Bi2Te2Se (R-3m): calculated and measured properties

Density: calculated: HSE06+D3 8.18 g/cm³; PBE+D3(BJ) 7.875 g/cm³ | lab: 7.5 g/cm³ (kawazulite); 8.08 g/cm³ (kawazulite, calculated from X-ray cell)
Lattice constant c: calculated: PBE+D3(BJ) 29.73 Å | lab: 29.86 Å; 29.766 Å (XRD of a cleaved crystal); 29.66 Å (kawazulite, X-ray diffraction)
Formation energy: calculated: PBE+D3(BJ) -0.305 eV/atom; HSE06+D3 -0.331 eV/atom; vdW-DF-cx -0.328 eV/atom; SevenNet-l3i5+D3(BJ) (machine-learned potential) -0.318 eV/atom; DFT (LDA) -0.276 eV/atom; PET-MAD-S 1.6+D3(BJ) (machine-learned potential) -0.364 eV/atom | lab: -112 kJ/mol, or -0.232 eV/atom (formation enthalpy); -101.6 kJ/mol, or -0.2106 eV/atom (formation enthalpy, powder, 298 K, EMF of concentration cells); -102 kJ/mol, or -0.211 eV per atom (formation enthalpy, at 298 K, by electromotive force measurements)
Highest zone-center phonon (calculated without LO-TO splitting): calculated: SevenNet-0+D3(BJ) (machine-learned potential) 145.8 cm⁻¹; HSE06+D3 163 cm⁻¹; GFN1-xTB (tight binding) 178.5 cm⁻¹; PBE+D3(BJ) 149.5 cm⁻¹; DFT (LDA) 152.8 cm⁻¹ | lab: 157.7 cm⁻¹ (8 K, Raman scattering); 154.7 cm⁻¹ (4 K, Raman scattering)
Lattice constant a: calculated: PBE+D3(BJ) 4.298 Å | lab: 4.281 Å (powder X-ray diffraction)
Band gap: calculated: HSE06+D3 0.39 eV; DFT (LDA) 0.00 eV; HSEsol 0.32 eV; r²SCAN+rVV10 0.24 eV; DFT-r2SCAN 0.24 eV; DFT-HSE06 0.38 eV; vdW-DF-cx 0.16 eV; LAK 0.46 eV; rev-vdW-DF2 0.00 eV; GLLB-SC 0.32 eV; DFT-PBE 0.00 eV; LDA (VWN) 0.00 eV; r²SCAN+D3(BJ) 0.26 eV; WC 0.00 eV | lab: 0.3 eV (kawazulite, rhombohedral tetradymite-type, single crystal, 295 K, infrared reflectance with Kramers-Kronig analysis); 0.29 eV (maximum of Bi2Te3-Bi2Se3 solid solutions, near this composition)